Q: What does DFT-r2SCAN give for CaV2O6 in C2/m?
A: The volume per atom is 14.2 Å³/atom.

Q: What does r2SCAN+rVV10 give for a random substitutional alloy of Bi2Sb6Te9 in R-3m, #166?
A: The volume per atom is 33.2 Å³/atom.

Q: What does DFT-r2SCAN give for CuCr2O6 in P-1, #2?
A: The volume per atom is 12.2 Å³/atom.

As measured, BaTi5O11 (P21/c) has a volume of 11.77 Å³/atom (diffraction).
Q: What does DFT-r2SCAN give for BaTi5O11 in P2_1/c, #14?
A: The volume per atom is 11.9 Å³/atom.

Task: estimate the DFT-r2SCAN result for a random alloy of Cu0.733Pd0.267RhO2 in R-3m.
Answer: volume per atom 11.8 Å³/atom

Experiment gives NiAsS (P213) a volume of 15.34 Å³/atom (diffraction).
Task: estimate the DFT-r2SCAN result for gersdorffite (NiAsS) in P2_13, #198.
Answer: volume per atom 15.2 Å³/atom

Task: estimate the r2SCAN+rVV10 result for SbTeSe4 in P2/m.
Answer: volume per atom 27.0 Å³/atom

Task: estimate the DFT-r2SCAN result for a random substitutional alloy of Zn2V1.5P0.5O7 in C2/m, #12.
Answer: volume per atom 12.0 Å³/atom

When AgGaO2 (Pna21) is measured, the volume is 13.59 Å³/atom (293 K, diffraction).
Task: estimate the DFT-r2SCAN result for β-AgGaO2.
Answer: volume per atom 13.6 Å³/atom

Q: What does r2SCAN+rVV10 give for LiZnCl3 in Cmc2_1, #36?
A: The volume per atom is 21.3 Å³/atom.

Q: What does r2SCAN+rVV10 give for In3HfBr7 in Cm, #8?
A: The volume per atom is 34.5 Å³/atom.

Task: estimate the DFT-r2SCAN result for P2Se2O9 in Cc.
Answer: volume per atom 11.9 Å³/atom

Q: What does r2SCAN+rVV10 give for Sn5O6 in P21/c?
A: The volume per atom is 17.2 Å³/atom.

As measured, Pd7Se2 (P21/c) has a volume of 15.46 Å³/atom (diffraction).
Task: estimate the DFT-r2SCAN result for Pd7Se2 in P21/c.
Answer: volume per atom 15.8 Å³/atom

In the lab, Ta3AlC2 (P63/mmc) shows a volume of 13.18 Å³/atom (293 K, diffraction).
Q: What does DFT-r2SCAN give for Ta3AlC2 in P63/mmc?
A: The volume per atom is 13.2 Å³/atom.

Q: What does r2SCAN+rVV10 give for CaNi in R-3m, #166?
A: The volume per atom is 24.3 Å³/atom.

Experiment gives Ga2S3 (Cc) a volume of 21.34 Å³/atom (294 K, diffraction).
Task: estimate the DFT-r2SCAN result for α′-Ga2S3 in Cc, #9.
Answer: volume per atom 22.0 Å³/atom

Task: estimate the DFT-r2SCAN result for SrP2 in P2_1/c, #14.
Answer: volume per atom 24.5 Å³/atom

Q: What does r2SCAN+rVV10 give for Ge4Te3Se in R3m, #160?
A: The volume per atom is 26.4 Å³/atom.

Q: What does r2SCAN+rVV10 give for RbTmZnBr6 in P312, #149?
A: The volume per atom is 34.5 Å³/atom.

Task: estimate the DFT-r2SCAN result for a random alloy of Cu2Zn0.667Mg0.333SiSe4 in Pmn21.
Answer: volume per atom 21.4 Å³/atom

Experimentally, Fe2TeO6 (P42/mnm) has a volume of 10.69 Å³/atom (diffraction).
Q: What does r2SCAN+U give for trirutile Fe2TeO6?
A: The volume per atom is 10.8 Å³/atom.

Task: estimate the r2SCAN+rVV10 result for a random alloy of Hf0.762Pt0.238Se2 in P-3m1.
Answer: volume per atom 24.6 Å³/atom

Q: What does DFT-r2SCAN give for ThPd2Ge2 in I4/mmm?
A: The volume per atom is 18.9 Å³/atom.